Computed values

| Compound | Symmetry | System | Theory | Result | lab value |
|---|---|---|---|---|---|
| B2 ScIr | - | compare: elements | BEEF-vdW | formation energy in BEEF-vdW -1.047 eV per atom; spread of the formation energy over BEEF-vdW's ensemble 0.164 eV per atom | formation enthalpy = -180 kJ/mol (give or take 0.031, by direct synthesis calorimetry) |
| LiSc₃O₄ | No. 221 | - | r²SCAN | spin polarisation of the current, negative for the minority spin 0.0 %; lowest plasma frequency of any direction 5.62 eV; highest plasma frequency of any direction 5.62 eV; resistivity times mean free path 12.2 10⁻¹⁶ Ω m²; resistivity times mean free path, along the best axis 12.2 10⁻¹⁶ Ω m²; resistivity times mean free path, along the worst axis 12.2 10⁻¹⁶ Ω m² | - |
| beryllium tungstate | No. 141 | - | r²SCAN | volume 9.0 Å³/atom | - |
| scandium sesquiselenide | No. 156 | - | r²SCAN | volume 24.8 Å³/atom | - |
| PaUCo₂ | No. 198 | - | r²SCAN | spin polarisation of the current, negative for the minority spin 9 %; lowest plasma frequency of any direction 2.38 eV; highest plasma frequency of any direction 2.38 eV; resistivity times mean free path 18.9 10⁻¹⁶ Ω m²; resistivity times mean free path, along the best axis 18.9 10⁻¹⁶ Ω m²; resistivity times mean free path, along the worst axis 18.9 10⁻¹⁶ Ω m² | - |
| LaBeGa | No. 187 | - | LDA | density 5.96 g/cm³; states at Fermi level 1.19 per eV per atom | - |
| CaAu | No. 221 | - | PBEsol | magnetic moment 0.00 μB/atom | - |
| KAlF4 | P4/mbm | - | r²SCAN | electronic permittivity 1.95 | - |